[HSE] rhombohedral Pt3B2 (R-3c): calculated VBM–CBM gap = 0.00 eV
[BEEF-vdW] triclinic CuC2NH2Br (P-1): calculated VBM–CBM gap = 0.92 eV
[MS1] trigonal MgPb2SSe2 (P-3m1): calculated VBM–CBM gap = 0.79 eV
[HSE] cubic ZnPd2Cu (Fm-3m), +1.6% isotropic strain within the (110) plane: calculated VBM–CBM gap = 0.00 eV
[PBEsol+DMFT] rhombohedral CrFeF6 (R-3) (remark: not the ground state): calculated VBM–CBM gap = 4.14 eV
[r2SCAN+SOC] AgCdSn (I4mm): calculated VBM–CBM gap = 0.00 eV
[r²SCAN] rhombohedral Sc2NiZn3 (R-3m): calculated VBM–CBM gap = 0.00 eV
[optB88-vdW] Ta6C3N (R3): calculated VBM–CBM gap = 0.00 eV
[HSE] TaAsO5 (P4/nmm): calculated VBM–CBM gap = 5.58 eV
[HSE] orthorhombic Na3TaSe2Po2 (Fmm2): calculated VBM–CBM gap = 1.33 eV
[r²SCAN] tetragonal Hf3FeRh2 (P4/mmm): calculated VBM–CBM gap = 0.00 eV
[HLE17] rhombohedral Sc2InAlN4 (R-3m): calculated VBM–CBM gap = 1.77 eV
[GGA-PBEsol] YNiCdSi2 (I-4m2), on the lattice of YNiZnSi2: calculated VBM–CBM gap = 0.00 eV
[GGA-PBEsol] monoclinic MgSnO3 (P21/m): calculated VBM–CBM gap = 1.61 eV [observed: MgSnO3 (phase not stated): optical gap 3.38 eV (film, direct allowed, spray-deposited from 1:1 Mg:Sn solution, annealed at 500 C, Tauc plot)]
[DD-r2SCANH] tetragonal FrTl2NbSe4 (I-42m): calculated VBM–CBM gap = 3.38 eV
[HISS+SOC] CdZnSSe (P-6m2): calculated VBM–CBM gap = 1.39 eV [observed: Cd0.5Zn0.5S0.5Se0.5 (wurtzite, P63mc): band gap 2.43 eV (film, 300 K, optical transmission)]
[HSE] monoclinic HfZr2TiO8 (Pm), +1% isotropic strain within the (001) plane: calculated VBM–CBM gap = 4.99 eV
[evGW@r2SCAN] beta-cristobalite SiO2 (I-42d), ε_biax = +4.5% in the (110) plane, all other strains zero: calculated VBM–CBM gap = 9.67 eV [observed: unstrained SiO2 (phase not stated): band gap 8.6 eV (bulk)]
[GGA-PBEsol] monoclinic Ni2As2O7 (C2/m), pressurized to 15 GPa: calculated VBM–CBM gap = 0.54 eV
[HSE] rhombohedral MgCN2 (R-3m): calculated VBM–CBM gap = 5.13 eV
[DD-PBE0] monoclinic Sr6As3ICl2 (C2/m): calculated VBM–CBM gap = 2.49 eV
[HSE] tetragonal Mg3ZrRh4 (P4/mmm): calculated VBM–CBM gap = 0.00 eV
[BEEF-vdW] ScCu3 (Fm-3m), on the lattice of ScZn3: calculated VBM–CBM gap = 0.00 eV
[r2SCAN+rVV10] tetragonal Fe8Co2InSn (I4/mmm): calculated VBM–CBM gap = 0.00 eV
[GGA-PBEsol] monoclinic Ni5In (C2/m): calculated VBM–CBM gap = 0.00 eV
[HSE] tetragonal Zn3GaO4 (I-42m): calculated VBM–CBM gap = 0.00 eV
[HISS] tetragonal Ba2SeH2 (I4/mmm), +1% isotropic strain within the (100) plane: calculated VBM–CBM gap = 3.19 eV
[r²SCAN] NaLiS2 (P-6m2): calculated VBM–CBM gap = 0.77 eV
[HSE] Ga2Si2S3O3 (P1), on the lattice of Al2Si2S3O3: calculated VBM–CBM gap = 2.83 eV
[GGA-PBEsol] rhombohedral Sn2SiSe6 (R-3): calculated VBM–CBM gap = 0.39 eV
[HSE] GeSi3 (P-3m1): calculated VBM–CBM gap = 0.97 eV
[HSE] Al3P2Sb (I-4m2): calculated VBM–CBM gap = 1.63 eV